Calculations on C2VW (space group P-4m2) with PBEsol (remark: without LO-TO splitting) yield a highest-frequency Γ mode without LO–TO splitting of 716 cm⁻¹.
With PBEsol, we obtain for wurtzite AlN (space group P63mc) (at 6 GPa) (remark: without LO-TO splitting) a highest-frequency Γ mode without LO–TO splitting of 738 cm⁻¹. When AlN (F-43m) is measured, the highest zone-centre phonon is 646 cm⁻¹ (film, infrared spectroscopic ellipsometry).
Calculations on HfTaN2 (space group P-6m2) with PET-OMAD-S (machine-learned potential) (remark: without LO-TO splitting) yield a highest-frequency Γ mode without LO–TO splitting of 648 cm⁻¹.
Calculations on NiAs-type CuSn (at 6 GPa) with vdW-DF-cx (remark: without LO-TO splitting) yield a highest-frequency Γ mode without LO–TO splitting of 269 cm⁻¹.
With PBEsol, we obtain for rutile stannic oxide (space group P42/mnm) (+4.5% biaxial strain in the (001) plane) (remark: without LO-TO splitting) a highest-frequency Γ mode without LO–TO splitting of 660 cm⁻¹. Experiment gives unstrained SnO2 (P42/mnm) a highest zone-centre phonon of 781 cm⁻¹ (Raman).
With PBEsol, we obtain for InAlP2 (space group P-4m2) (-1.2% uniaxial strain along [100]) (remark: without LO-TO splitting) a highest-frequency Γ mode without LO–TO splitting of 418 cm⁻¹.
With PET-OMAD-S (machine-learned potential), we obtain for Ca3NSb (space group Pm-3m) (remark: without LO-TO splitting) a highest-frequency Γ mode without LO–TO splitting of 325 cm⁻¹.
With RPBE, we obtain for fluorite-type AuIn2 (+2% biaxial strain in the (111) plane) (remark: without LO-TO splitting) a highest-frequency Γ mode without LO–TO splitting of 108 cm⁻¹.
With WC, we obtain for CsCl-type ruthenium aluminide (at 5 GPa) (remark: without LO-TO splitting) a highest-frequency Γ mode without LO–TO splitting of 335 cm⁻¹.
Calculations on Ba2N (dibarium nitride) (space group R-3m) (+2% biaxial strain in the (0001) plane) with SevenNet-l3i5 (machine-learned potential) (remark: without LO-TO splitting) yield a highest-frequency Γ mode without LO–TO splitting of 187 cm⁻¹.
With PET-OMAD-S (machine-learned potential), we obtain for HfInPd2 (space group Fm-3m) (remark: without LO-TO splitting) a highest-frequency Γ mode without LO–TO splitting of 155 cm⁻¹.
With PET-OMAD-S (machine-learned potential), we obtain for C54-titanium disilicide (at 4 GPa) (remark: without LO-TO splitting) a highest-frequency Γ mode without LO–TO splitting of 445 cm⁻¹.
With PBEsol, we obtain for ullmannite-type PdSSb (remark: without LO-TO splitting) a highest-frequency Γ mode without LO–TO splitting of 278 cm⁻¹.
Calculations on PbFCl-type lanthanum fluoride sulfide (+1.5% biaxial strain in the (001) plane) with PBEsol (remark: without LO-TO splitting) yield a highest-frequency Γ mode without LO–TO splitting of 335 cm⁻¹.
Calculations on TiRuAgGa (space group I-4m2) with PET-MAD-S 1.6 (machine-learned potential) (remark: without LO-TO splitting) yield a highest-frequency Γ mode without LO–TO splitting of 268 cm⁻¹.
With PET-MAD-S 1.6 (machine-learned potential), we obtain for SrMgSi (space group P-6m2) (remark: without LO-TO splitting) a highest-frequency Γ mode without LO–TO splitting of 335 cm⁻¹.